Q: What does DFT-PBE give for ZrNb2V3N6 (P3m1, #156)?
A: The density of states within about 0.4 eV of the Fermi level is 0.406 states/eV per atom.

Task: estimate the DFT-PBEsol result for HfCoNiSi2 (I-4m2) (-0.5% uniaxial strain along [110]).
Answer: lattice constant a 3.678 Å, lattice constant c 9.659 Å, density 8.956 g/cm³, mean distance to the nearest neighbour 2.354 Å, shortest distance from Hf to its first shell of neighbours 2.837 Å and longest distance from Hf to its first shell of neighbours 3.035 Å

Task: estimate the rSCAN result for TaMn (Cmmm, #65).
Answer: magnetic moment 0.87 μB per atom

In experiments on Fe3Si (Fm-3m), the ordered moment is 2.2 μB (D0_3 (AlFe3 type), for Fe, 0 K, C site).
Task: estimate the DFT-PBE result for D03 triiron silicide.
Answer: density of states within about 0.2 eV of the Fermi level 0.754 states/eV per atom, mean Fermi velocity 2.595 10⁵ m/s, spin polarisation near the Fermi level -12.31 % and largest spin moment on one atom 2.511 μB

Task: estimate the WC result for Ru2CoRh (Pmm2, #25) (remark: not the ground state).
Answer: magnetic moment 0.23 μB per atom

Experimentally, Co (Fm-3m) has a bulk modulus of 182 GPa (300 K).
Q: What does RPBE give for fcc cobalt metal?
A: The bulk modulus is 187 GPa.

Q: What does DFT-PBE give for MgCdCo4O8 (F-43m, #216) ((110)-plane biaxial strain: -0.75%)?
A: The density is 5.830 g/cm³, the mean distance to the nearest neighbour is 1.944 Å, the shortest distance from Mg to its first shell of neighbours is 2.004 Å, the longest distance from Mg to its first shell of neighbours is 2.015 Å and the strain normal to the (110) plane is 0.742 %.

In experiments on HFeO2 (Cmc21) at ambient pressure, the volume is 9.32 Å³/atom (diffraction).
Task: estimate the PET-OMat-S (machine-learned potential) result for HFeO2 (P-1, #2) (external pressure of 4 GPa).
Answer: volume 8.9 Å³ per atom

Task: estimate the DFT-PBEsol result for Ti2Nb3CN4 (Immm, #71) ((010)-plane biaxial strain: +2.4%).
Answer: volume 10.5 Å³ per atom

Experiment gives unstrained CaF2 (Fm-3m) an electronic permittivity of 2.06.
Task: estimate the DFT (LDA) result for CaF2 (Fm-3m) (-0.5% biaxial strain in the (111) plane).
Answer: lowest optical phonon at the zone centre (negative if imaginary) 275.0 cm⁻¹ and mean electronic relative permittivity 2.373

As measured, unstrained SrCaSi (Pnma) has a volume of 30.63 Å³/atom (diffraction).
Q: What does DFT (r2SCAN) give for SrCaSi (Pnma, #62) ((001)-plane biaxial strain: +1%)?
A: The volume is 30.7 Å³ per atom.

Q: What does r2SCAN+D3(BJ)-ATM give for Al3P2As (Imm2, #44) (keeping the Ga3P2As lattice) (remark: without LO-TO splitting)?
A: The highest zone-center phonon is 450 cm⁻¹.

Experimentally, NaS2 (I-42d) has a formation enthalpy of -206 kJ/mol (298 K).
Q: What does vdW-DF-C09 give for disodium tetrasulfide (NaS2) (I-42d, #122) (remark: doubtful: it includes the strain energy of another functional's geometry)?
A: The formation energy is -0.81 eV per atom.

When unstrained Te (P3221) is measured, the highest zone-centre phonon is 142 cm⁻¹ (Raman).
Q: What does PET-MAD-S 1.6+D3(BJ) (machine-learned potential) give for trigonal tellurium ([1-100]–[11-20] shear strain: +2.25%) (remark: without LO-TO splitting)?
A: The highest zone-center phonon is 136 cm⁻¹.

As measured, SrRuO3 (Pnma) has a volume of 12.08 Å³/atom (diffraction).
Q: What does CHGNet 0.3.0 (machine-learned potential) give for cubic monostrontium ruthenate?
A: The volume is 12.6 Å³ per atom.

Task: estimate the MACE-MPA-0 (machine-learned potential) result for Fe3PdPtNi (P3m1, #156) (remark: without LO-TO splitting).
Answer: highest zone-center phonon 252 cm⁻¹

Q: What does PW91 give for Li2Co3SbO8 (R-3m, #166) (remark: doubtful: it includes the strain energy of another functional's geometry)?
A: The formation energy is -1.45 eV per atom.

Task: estimate the PBE+D3(BJ) result for W2Mo2SeTe7 (Pm) (-2% biaxial strain in the (001) plane).
Answer: longest distance from Mo to its first shell of neighbours 2.801 Å and strain normal to the (001) plane 2.813 %

Task: estimate the DFT-PBE result for MoSn2 (P6222) (-1.6% biaxial strain in the (0001) plane).
Answer: energy relative to the unstrained cell 7.703 meV/atom and mean in-plane stress, positive in tension -4.018 GPa

Task: estimate the PET-OMat-S (machine-learned potential) result for FeCoB2 (P21/m).
Answer: volume 7.8 Å³ per atom

Q: What does SCAN give for ScP2S4I (P4/mmm, #123) (external pressure of 6 GPa)?
A: The density of states within about 0.2 eV of the Fermi level is 0.233 states/eV per atom.

Q: What does DFT-PBEsol give for Ta5MoN6 (Pmm2, #25)?
A: The density of states within about 0.4 eV of the Fermi level is 0.194 states/eV per atom.

Task: estimate the PBE+U result for NaAg3Cr2O6 (Pc, #7).
Answer: lattice constant a 5.394 Å, lattice constant b 6.489 Å, lattice constant c 10.41 Å and β of the conventional cell 117.1 °

Q: What does DFT (r2SCAN) give for NaBiF2Br2 (P4mm) (+2% biaxial strain in the (001) plane, other dimensions held)?
A: The calculated smallest direct gap is 1.998 eV.

Task: estimate the DFT-PBEsol result for o-Ni4B3 ((010)-plane biaxial strain: -1.6%).
Answer: density of states within about 0.4 eV of the Fermi level 0.343 states/eV per atom, energy relative to the unstrained cell 4.620 meV/atom and mean in-plane stress, positive in tension -5.717 GPa

Task: estimate the DFT (r2SCAN) result for Al4HfZrC5 (R3m, #160) ((0001)-plane biaxial strain: -1.5%).
Answer: density of states within about 0.4 eV of the Fermi level 0.147 states/eV per atom, energy relative to the unstrained cell 8.637 meV/atom and mean in-plane stress, positive in tension -7.914 GPa

Q: What does vdW-DF-C09 give for PbSrTiSnO6 (P4/mmm, #123)?
A: The electron effective mass is 0.45 electron masses.

Task: estimate the DFT (r2SCAN) result for CdZnTe2 (P3m1).
Answer: electron effective mass 0.11 electron masses

Q: What does RPBE give for YPdAlO4 (I4mm, #107) (remark: doubtful: it includes the strain energy of another functional's geometry)?
A: The formation energy is -1.95 eV per atom.

Q: What does PBE+D3(BJ) give for ScTaSb2Cl2 (P2/m)?
A: The density of states within about 0.2 eV of the Fermi level is 0.493 states/eV per atom.

Q: What does DFT-PBEsol give for InGa2AlSb4 (R3m) (remark: doubtful)?
A: The elastic constant C44 is 23.83 GPa, the Poisson's ratio (Hill average) is 0.282, the Vickers hardness (empirical estimate) is 3.785 GPa, the longitudinal speed of sound in a polycrystal is 3.960 km/s, the transverse speed of sound in a polycrystal is 2.181 km/s and the elastic Debye temperature is 232.2 K.

Q: What does SevenNet-0 (machine-learned potential) give for cubic perovskite barium lithium hydride?
A: The volume is 12.9 Å³ per atom.